Computed values

Calculations on TaI3F6 (C2) with HSE yield a calculated least direct gap of 2.15 eV.
With HSE, we obtain for BiAgK2 (Cmcm) a volume of 37 Å³/atom. In the lab, BiAgK2 (C2221) shows a volume of 35.01 Å³/atom (diffraction).
With r2SCAN, for the best-conducting or the mean polarisation, we obtain for AuSrSi3 (I4mm) (remark: above a zero of ε1 at 1.48 eV that is too damped to count) an energy of the lowest plasmon for the best-conducting or the mean polarisation of 15.23 eV.
With PET-OMat, anharmonic (SCPH) (on a structure that the potential relaxed and DFT didn't), we obtain for CdKI3 (Cmcm) (temperature: 300) a lowest static frequency in the superlattice at 300 K by SCPH in a learned potential of 14 cm⁻¹, a static frequency of the softest mode that doubles the cell at 300 K by SCPH in a learned potential of 14 cm⁻¹, an anharmonicity σ at 300 K by SCPH in a learned potential of 0.53, a vibrational free energy at 300 K by SCPH in a learned potential of -95.5 meV per atom and a temperature from which it is stable by SCPH in a learned potential of 0.0 K.
With HSE, we obtain for Al2Ge2O7 (C2/m) a volume of 10 Å³/atom. As measured, Al2Ge2O7 (C2/c) has a volume of 11.39 Å³/atom (diffraction).
With r²SCAN, we obtain for AlGa2Y2Si (P-6m2) a phonon-limited resistivity at 300 K of 20 μΩ cm.
With HSE06+D3, we obtain for K2H3N (Cm) a volume of 16 Å³/atom.
With r2SCAN+rVV10, we obtain for Cs2AgGeBr4Cl2 (I4/mmm) a volume of 30 Å³/atom.
Calculations on Mg3O (P63/mmc) with GGA-PBE yield a volume of 16 Å³/atom.
With r2SCAN+rVV10, we obtain for Pb2RaF6 (I4/mmm) a lowest optical vibration of 43 cm⁻¹ and a top vibration frequency of 341 cm⁻¹.
With r²SCAN, we obtain for Mg2GeO4 (Imma) a net moment of 0.0 μB/atom.
With PBEsol, from the optical spectrum, we obtain for Pd3MgLu2 (P4/mmm) (wavelength: 633, thickness: 10) a plasma energy of the free electrons of 5.97 eV.
With r²SCAN, we obtain for CdSnF6 (R-3) an energy of formation of -2.6 eV/atom.
Calculations on RhNiH2 (R-3m) with r²SCAN yield an energy of formation of 0.0 eV/atom.
Calculations on Hg3Au4 (R-3m) with r²SCAN yield a net moment of 0.0 μB/atom.
With r2SCAN+rVV10, we obtain for Ti2AlN (P63/mmc) a density of 4.37 g/cm³, an energy above competing phases of -41 meV/atom, a cohesive energy of 5.92 eV/atom and a states at Fermi level of 0.46 per eV per atom. In experiments on it, the density is 4.3 g/cm³ (hexagonal H phase, calculated from lattice parameters).